formula; space group; case; experiment; functional; result
BaTeO3; P21/m; -; volume = 18.76 Å³/atom (diffraction); HSEsol; V/N 18.0 Å³ per atom
L10 CoNi; P4/mmm; -; CoNi (alloy, Fm-3m): saturation moment per atom = 1.235 μB (magnetic induction); r²SCAN; magnetic moment 1.29 μB/atom
DyPtSn; P-62m; -; -; GGA-PBE; V/N 21.9 Å³ per atom
Pd2AuZn; P4/mmm; -; -; r²SCAN; magnetic moment 0.00 μB/atom
cubic Cs3SbBr6; Fm-3m, No. 225; -; -; HSE; calculated band gap 3.57 eV
cubic KNiH3; Pm-3m, No. 221; -; -; GGA-PBE; calculated band gap 0.00 eV
tetragonal FeU2N2; I4/mmm, No. 139; -; -; r²SCAN; V/N 14.5 Å³ per atom
rhombohedral AgNiMn3O8; R-3m, No. 166; -; -; r2SCAN+U; V/N 12.2 Å³ per atom
tetragonal magnesium boron nitride; P4/mmm, No. 123; -; -; r²SCAN; formation energy per atom -0.99 eV per atom
monoclinic La2MgFeO6; P2_1/c, No. 14; -; -; GGA-PBE; V/N 11.8 Å³ per atom
Na2Ga2O(BO3)2; P-31c; -; -; r²SCAN; formation energy per atom -2.29 eV per atom
orthorhombic Mn3PtB2; Amm2, No. 38; NM calculation; -; r²SCAN; V/N 10.1 Å³ per atom